Calculated properties

Task: estimate the DFT (LDA) result for orthorhombic HfSnS4 in Cmmm, No. 65 ((001) in-plane biaxial strain of +2%) (remark: doubtful).
Answer: density of states within about 0.2 eV of the Fermi level 0.101 states/eV per atom

Task: estimate the PET-OMat-S+D3(BJ) (machine-learned potential) result for monoclinic hafnium oxide in P2_1/c, No. 14.
Answer: volume 11.5 Å³ per atom
In the lab, it shows a volume of 11.53 Å³/atom (diffraction).

Task: estimate the r²SCAN0 result for rhombohedral MnBi2S4 in R-3m, No. 166.
Answer: largest spin moment on one atom 4.551 μB

Task: estimate the DFT-PBE result for orthorhombic Ca2SrTi3O9 in Amm2, No. 38 (-4.5% strain along the [100] axis, no transverse cell relaxation).
Answer: theoretical band gap 2.25 eV

Task: estimate the PBE+U result for monoclinic Sr2Mn3F10 in C2/m, No. 12.
Answer: lattice constant a 18.53 Å, lattice constant b 6.240 Å, lattice constant c 7.969 Å and β of the conventional cell 110.0 °

Q: What does SevenNet-l3i5 (machine-learned potential) give for tetragonal ordered W0.5Mo0.5O3 in I4/mmm, No. 139 ((100) in-plane biaxial strain of -0.75%)?
A: The volume is 14.2 Å³ per atom.

Q: What does rVV10 give for GeSiP2 in P3m1?
A: The lattice constant a is 3.623 Å, the lattice constant c is 8.343 Å, the density is 2.849 g/cm³, the mean distance to the nearest neighbour is 2.322 Å, the shortest distance from P to its first shell of neighbours is 2.278 Å and the longest distance from P to its first shell of neighbours is 2.422 Å.

Q: What does DFT-r2SCAN give for cubic Co3RhAl4 in Im-3m, No. 229?
A: The volume is 11.8 Å³ per atom.